According to HSE06+D3, inverse spinel nickel ferrite in Imma, no. 74 (remark: D3 may have made this false) has a volume of 10.2 Å³ per atom.
At the vdW-DF-cx level, gamma-tin nitride shows an enthalpy of formation of 0.06 eV per atom.
At the optB86b-vdW level, CsCl-type LaAg in Pm3̄m, no. 221 shows an elastic stiffness constant C33 of 67.5 GPa, an elastic stiffness constant C44 of 23.9 GPa and an elastic stiffness constant C66 of 23.9 GPa. When it is measured, the C44 is 20.9 GPa (270 K, elastic constant measurement).
At the AFQMC, under hydrostatic pressure level, B2 cesium chloride (geometry from r2SCAN plus rVV10 nonlocal correlation) (remark: in a supercell of 4 atoms, carried to the infinite crystal by the RPA) shows a bulk modulus of 21 GPa. In experiments on CsCl (Pm-3m), the bulk modulus is 18.2 GPa (CsCl type).
At the revPBE level, Nb2AlC MAX phase in P63/mmc shows a volume of 14.8 Å³ per atom.
At the revPBE+D3 level, alpha-dibismuth trimolybdenum dodecaoxide (remark: D3 may have made this false; it relaxed far from the starting structure) shows a lattice parameter along the a axis of 7.527 Å, a b lattice parameter of 11.766 Å, a unit cell dimension c of 11.808 Å and an angle between the a and c axes of 109.62 °.
At the vdW-DF2 level, Ce3Ga3Ge2O10S3 in P-62c shows a volume of 17.0 Å³ per atom.
At the RPBE level, selenium dioxide in P4₂/mbc, no. 135 shows a calculated E_g of 3.39 eV.
According to DFT-LDA, lithium fluoride has an enthalpy of formation of -3.18 eV per atom. Experiment gives it a formation enthalpy of -612.1 kJ/mol (cubic, 298 K).
According to r²SCAN, Ca₁₀Ge₁₆B₆O₅₁ in Pba2, no. 32 has a lattice parameter along the a axis of 15.120 Å, a b lattice parameter of 26.385 Å and a unit cell dimension c of 4.721 Å.
According to r2SCAN+rVV10, Heusler LiPd₂Ge in Fm3̄m, no. 225 has an atomisation energy per atom of 4.23 eV per atom.
According to r2SCAN+D3, Nb₄AlC₃ MAX phase has an elastic stiffness constant C33 of 372 GPa, an elastic stiffness constant C44 of 176 GPa and an elastic stiffness constant C66 of 160 GPa.
At the r2SCANh level, LaPO4 in P21/c shows an elastic stiffness constant C33 of 188 GPa, an elastic stiffness constant C44 of 48.1 GPa and an elastic stiffness constant C66 of 48.4 GPa.
At the BEEF-vdW, with its ensemble's spread level, cubic niobium carbide shows an enthalpy of formation of -0.52 eV per atom. When NbC (Fm-3m) is measured, the formation enthalpy is -134.9 kJ/mol (298 K).
According to rev-vdW-DF2, 9R-barium ruthenate has an enthalpy of formation of -2.00 eV per atom.
According to r2SCAN+U, alpha-ferric oxide in R3̄c, no. 167 has a volume of 10.1 Å³ per atom. In experiments on Fe2O3 (R-3c), the volume is 10.04 Å³/atom (diffraction).
According to BEEF-vdW, MoF5 in C2/m has a volume of 15.9 Å³ per atom. Experimentally, MoF5 (C2/m) has a volume of 14.65 Å³/atom (diffraction).
According to PBEsol, harmonic, on the crystal relaxed again in that, monoclinic zinc tungstate has a NAC-corrected ω_max at Γ of 880 cm⁻¹.
At the revTPSS level, distorted-rutile niobium dioxide in I4₁/a, no. 88 shows a lattice parameter along the a axis of 13.732 Å and a unit cell dimension c of 6.018 Å. In the lab, it shows a = 13.698, c = 5.976 Å (diffraction).
According to AM05, triclinic copper tungstate has a calculated smallest valence-to-conduction band separation at the same k-point of 0.52 eV.
According to vdW-DF3-opt2, AuTeI in P21/c has a volume of 32.3 Å³ per atom. As measured, it has a volume of 32.36 Å³/atom (diffraction).
According to OFR2, HoAu₂ in I4/mmm, no. 139 has an enthalpy of formation of -0.92 eV per atom.
At the r2SCAN+rVV10 with independent particles and HSE06's gap, where absorption reaches 1 per μm level, AlVTe₂O₈ in P2₁/c, no. 14 (geometry from r2SCAN plus rVV10 nonlocal correlation) shows a calculated E_g (optical) of 3.96 eV. Measurements on it find a band gap of 2.9 eV (UV-vis diffuse reflectance).
At the LAK level, V₂GeC in P6₃/mmc, no. 194 shows a net spin moment of 0.00 μB per atom.